We ran PBE+D3(BJ) on a freestanding sheet of SbTaSe4 [Cm, monoclinic] (number of layers: 2) and found that its WF is 5.36 eV.
We ran MACE-MPA-0 (machine-learned potential) on the (100) PtBi2 surface [I4/mmm, tetragonal] (10.2 Å slab) and found that its surface energy σ is 0.44 J/m^2.
We ran DFT (PBE) on neutral Cu on the Ag site (site 2 of 2) in Ag2Cu3Se4 [P-43m, cubic] (36 atoms per supercell) and found that its DOS near E_F (about ±0.4 eV) is 0.644 states/eV per atom.
When ordered Zr0.5Ti0.5Br [P3m1, trigonal] is calculated with DFT-LDA (remark: doubtful: it includes the strain energy of another functional's geometry), the ΔE_f is -1.12 eV atom⁻¹.
When CrIr3Si4 [R3, rhombohedral] is calculated with DFT (PBEsol), the lattice constant a is 6.691 angstrom, the c is 8.088 angstrom, the mass per unit volume is 11.77 g/cm^3, the average nearest-neighbour interatomic distance is 2.371 angstrom and the mean Cr–neighbor distance (13 nearest neighbors) is 2.679 angstrom.
When NaSn5 [P-421m, tetragonal] is calculated with DFT (r2SCAN) (remark: doubtful: the k-mesh, or the interpolation on it, may be too coarse), the lattice constant a is 6.337 angstrom and the c is 8.977 angstrom. Experiment gives it a = 6.285, c = 8.794 Å.
When the (11-20) surface of Mn2STe [R3m] (4.2 Å film) is calculated with DFT (PBEsol) (remark: doubtful: it includes the strain energy of another functional's geometry), the surface energy σ is 0.42 J/m^2.
We ran DFT (PBE) on the (0001) surface of hexagonal Na3P [P63/mmc] (17.7 Å film) and found that its E_vac − E_CBM is 2.21 eV.
When a neutral missing Sc atom in ordered Sc0.5Ga0.5N [P3m1, trigonal] (36 atoms per supercell) is calculated with DFT (PBEsol), the mean radial displacement of the defect's first coordination shell (positive outward) is 0.057 angstrom and the displacement d_max of the most displaced host atom is 0.252 angstrom.
We ran DFT-LDA on ordered GaAs0.5Sb0.5 [P3m1, trigonal] and found that its DOS near E_F (about ±0.4 eV) is 0.053 states/eV per atom.
We ran HSE06@PBE on the (010) ordered Mg0.8Zn0.2O surface [Immm, orthorhombic] (8.4 Å slab) and found that its E_vac − E_CBM is 1.84 eV.
When ordered Hf0.5Zr0.5S2 [C2/m, monoclinic] is calculated with r²SCAN+D3(BJ), the calculated VBM–CBM gap is 1.22 eV.
We ran SevenNet-0+D3(BJ) (machine-learned potential) on the (110) zinc-blende InP surface [F-43m, cubic] (8.3 Å slab) and found that its surface energy σ is 0.74 J/m^2. Measurements on it find a surface energy of 0.86 J/m² (single crystal, (110) face, indentation bend fracture).
When a neutral missing C atom in Sr2Y2CP2 [P-6m2, hexagonal] (28 atoms per supercell) is calculated with AM05, the DOS near E_F (about ±0.4 eV) is 0.384 states/eV per atom.
When the (110) surface of zinc-blende CdTe [F-43m] (11.4 Å film) is calculated with DFT (PBEsol), the surface energy σ is 0.28 J/m^2.
We ran DFT (PBE) on the (001) HfSe2 surface [P21/c, monoclinic] (13.2 Å slab) and found that its surface energy σ is 0.55 J/m^2.
We ran PET-OMAD-S (machine-learned potential) on In5As2Sb3 [I-4m2] (remark: without LO-TO splitting) and found that its highest Γ-point phonon frequency is 203 cm^-1.
We ran DFT (PBEsol) on a Cl dopant on a Se site in YSe [I4/mmm, tetragonal] (-2.4% (001) epitaxial strain, dopant fraction 1/16) and found that its substitutional energy is 1.06 eV.
When Cs4Pb4Br11Cl [Pm] is calculated with PET-OMAD-S+D3(BJ) (machine-learned potential), the S-wave velocity of the polycrystalline material is 1.267 km/s and the Debye temperature from elastic wave velocities is 130.1 K.
When an As dopant on a S site (next to 1 Cd and 3 Hg) in ordered Cd0.5Hg0.5S [P3m1, trigonal] (1-in-18 replacement) is calculated with DFT-LDA (remark: doubtful: it includes the strain energy of another functional's geometry), the substitutional energy is 1.69 eV.
We ran DFT (PBEsol) on the (11-20) AlB2P2As surface [P3m1, trigonal] (8.3 Å slab) and found that its E_vac − E_CBM is 4.72 eV.
When the (110) surface of double perovskite Cs2AgInF6 [Fm-3m] (12.7 Å film) is calculated with DFT-LDA, the ionization potential (IP) is 6.30 eV.
We ran optB86b-vdW on a (110)-oriented slab of NiFe (roughly 9 Å in thickness, a {100} face of the cubic parent, outermost iron substituted with ruthenium) and found that its DOS near E_F (about ±0.2 eV) is 1.170 states/eV per atom, its spin polarization near the Fermi level is -17.23 % and its maximum atom-resolved spin moment is 2.695 μ_B.
We ran DFT (PBEsol) on the neutral O self-interstitial in GaAlO3 [Cm, monoclinic] (30 atoms per supercell) and found that its displacement d_max of the most displaced host atom is 0.361 angstrom.
We ran DFT (PBE) on the (11-20) ZnSiN2 surface [R-3m, rhombohedral] (7.1 Å slab) (remark: doubtful: the cell's symmetry or starting geometry may have kept it from a lower structure) and found that its surface energy σ is 2.01 J/m^2.
We ran DFT-LDA on a freestanding sheet of NbW3Te4Se4 and found that its WF is 5.31 eV.
When ordered GaTe0.5Se0.5 [P63mc, hexagonal] is calculated with PBE+D3(BJ), the volume per atom is 27.3 Å³ per atom.
When ThPd4Al8 [I4/mmm, tetragonal] is calculated with DFT-LDA, the DOS near E_F (about ±0.4 eV) is 0.347 states/eV per atom.
We ran AM05 on neutral Ta on the Nb site in ordered Ta0.5Nb0.5N [Pmm2, orthorhombic] (32-atom cell, chemical potentials of the pure elements) (remark: doubtful: it includes the strain energy of another functional's geometry) and found that its formation energy is 0.01 eV.
We ran DFT (PBEsol) on the (0001) beta-Ge3N4 surface [P63/m, hexagonal] (4.6 Å slab) and found that its E_vac − E_CBM is 5.67 eV.
When a neutral missing O atom (site 2 of 3) in PbRe2O6 [R-3m, rhombohedral] (27 atoms per supercell) is calculated with DFT (PBE), the mean radial displacement of the defect's first coordination shell (positive outward) is 0.034 angstrom and the displacement d_max of the most displaced host atom is 0.815 angstrom.
We ran HSE06@PBE on BiSi2NbO8 [I-4m2, tetragonal] and found that its calculated width of the largest electronic gap close to E_F is 2.478 eV and its calculated occupied-unoccupied gap is 2.478 eV.